Computed values

HSE12 gives triclinic SrCaIrAuIn<sub>4</sub> (P1) ((001) in-plane biaxial strain of +1%) a computed band gap of 0.00 eV.
evGW0@PBEsol gives AsCl3 (R-3) a computed band gap of 6.81 eV.
WC gives CaHfSe3 (Amm2) a computed band gap of 0.00 eV.
DFT (PBEsol) predicts that monoclinic AgCu<sub>2</sub>S<sub>2</sub>O<sub>10</sub> (C2/m) has a computed band gap of 0.00 eV.
r2SCAN0 predicts that monoclinic bismuth disulfide (C2/m) has a computed band gap of 2.55 eV. Measurements on it find a band gap of 1.1 eV (monoclinic high-pressure phase, powder, UV-Vis-NIR spectroscopy).
DFT-LDA gives SnPt4SSe9 (P3m1) a computed band gap of 0.00 eV.
DFT-LDA gives trigonal SrAg<sub>2</sub>SeTe (P3m1) ((10-10) in-plane biaxial strain of +3%) (remark: doubtful: the gap is so narrow that the bands may be crossed or inverted) a computed band gap of 0.06 eV.
r2SCAN0 gives monoclinic Ba<sub>2</sub>YInAg<sub>2</sub>S<sub>2</sub>Se<sub>4</sub> (C2/m) (+0.75% axial strain in the [100] direction) a computed band gap of 2.32 eV.
HSE03+SOC gives Cu2Se3 (Immm) a computed band gap of 0.00 eV.
HLE17 gives cubic Hf<sub>2</sub>Co<sub>6</sub>C (Fm-3m) (ferromagnetic (111) planes stacked antiferromagnetically) a computed band gap of 0.00 eV.
HSE06 hybrid DFT gives monoclinic In<sub>2</sub>AlP<sub>2</sub>As (Cm) a computed band gap of 1.73 eV.
HSE06 hybrid DFT gives RuS2 (P42/mnm) a computed band gap of 0.00 eV. In experiments on RuS2 (Pa-3), the band gap is 1.4 eV.